PET-OMat-S (machine-learned potential) predicts that Hf1 N3 Nb1 Zr1 (P$\bar{3}$m1) (-1.5% biaxial strain parallel to (0001)) has a V/N of 11.5 Å3/atom.
r²SCAN predicts that HfTi2MoSi4 (Pmm2) has a V/N of 15.5 Å3/atom.
DFT-LDA predicts that Bi1 Sb1 Te3 (R3m) (+0.75% axial strain in the [11$\bar{2}$0] direction) has a V/N of 32.3 Å3/atom.
GGA-PBE gives B1 Cu1 Ga1 Te4 (I$\bar{4}$) (-3% axial strain in the [001] direction) a V/N of 26.1 Å3/atom.
PET-MAD-S 1.6 (machine-learned potential) gives Cu3TaSe2S2 (Cmm2) (+2% biaxial strain in the (001) plane) a V/N of 22.5 Å3/atom.
Experimentally, SiC (24-layer polytype, R3m) at ambient pressure has a volume of 10.37 Å³/atom (diffraction). GFN1-xTB (tight binding) predicts that 24R-SiC (R3m) (at 8 GPa) has a V/N of 10.9 Å3/atom.
GGA-PBEsol predicts that Al1 Ga1 O3 (R32) (+1% biaxial strain parallel to (0001)) has a V/N of 9.3 Å3/atom.
GFN1-xTB (tight binding) predicts that Ti4CN3 (C2/m) (+1.6% uniaxial strain along [100]) has a V/N of 9.4 Å3/atom.